Computed values

| compound | symmetry | case | method | remark | result | experimental value |
|---|---|---|---|---|---|---|
| fluorite-type PtAl2 | Fm-3m | +1.6% biaxial strain in the (110) plane | DFT (PBE) | - | average DOS within approximately ±0.2 eV of the Fermi level 0.401 states/eV per atom; avg. Fermi velocity vF 9.715 10⁵ m/s; strain-induced change in total energy 4.717 meV per atom; mean biaxial stress (tension positive) 2.321 GPa | - |
| AlB2-type ScB2 | P6/mmm | - | PET-OMat-S (machine-learned potential) | - | average volume per atom 10 Å³/atom | volume = 10.08 Å³/atom (diffraction) |
| B2 OsSi | - | - | r2SCAN meta-GGA | doubtful | room-temperature resistivity 5 uOhm cm | - |
| antifluorite K2Te | - | +2% uniaxial strain along [001] | DFT (PBE) | doubtful | directionally averaged hole effective mass (harmonic mean) 2.435 m₀ | - |
| LuTiRu2 | Fm-3m | - | DFT-LDA | - | calculated VBM–CBM gap 0.0 eV | - |
| ZrHfC | R3m | - | SevenNet-l3i5 (machine-learned potential) | - | average volume per atom 17 Å³/atom | - |
| MgTi3B8 | P6/mmm | - | PET-OMAD-S (machine-learned potential) | - | Voigt–Reuss–Hill shear modulus 218.6 GPa; Young's modulus (Voigt–Reuss–Hill average) 483.3 GPa; C11 559.5 GPa; C12 34.86 GPa; C13 72.11 GPa; C33 380.5 GPa | - |
| Ru2GeSi | P4/mmm | - | DFT (PBEsol) | - | average volume per atom 13 Å³/atom | - |
| LiCu2Si | Fm-3m | - | DFT (PBEsol) | - | C44 106.2 GPa; Voigt-Reuss-Hill Poisson ratio ν_VRH 0.277; aggregate compressional wave velocity VP 5.851 km/s; polycrystalline shear wave velocity 3.250 km/s; ΘD (elastic) 477.6 K | - |
| CsCl-type LuHg | Pm-3m | - | DFT-LDA | - | average DOS within approximately ±0.2 eV of the Fermi level 0.794 states/eV per atom; avg. Fermi velocity vF 4.559 10⁵ m/s | - |
| B1 CaO | - | - | DFT-LDA | without LO-TO splitting | highest optical phonon frequency at Γ 291 cm⁻¹ | highest zone-centre phonon = 311 cm⁻¹ |
| CaMg2Sb2 | P-3m1 | at 3 GPa | GW (G0W0 from PBE) | - | calculated smallest direct gap 2.071 eV | - |
| famatinite-type InGa3P4 | - | on the lattice of InAl3P4 | DFT (PBEsol) | - | electron band mass 0.10 m₀ | - |
| RuMo | P-3m1 | on the lattice of RuIr | DFT (PBEsol) | - | resistivity–mean free path product in the basal plane 5.133 10⁻¹⁶ Ω m²; ρλ product along [001] 9.428 10⁻¹⁶ Ω m² | - |
| cuprite (Cu2O) | - | +1% biaxial strain in the (001) plane | MS2 | - | calculated VBM–CBM gap 0.7 eV | unstrained Cu2O (cuprite, Pn-3m): band gap = 2.2 eV |
| ScAlN2 | P4/nmm | +0.8% biaxial strain in the (001) plane | PET-OMat-S (machine-learned potential) | - | average volume per atom 10 Å³/atom | - |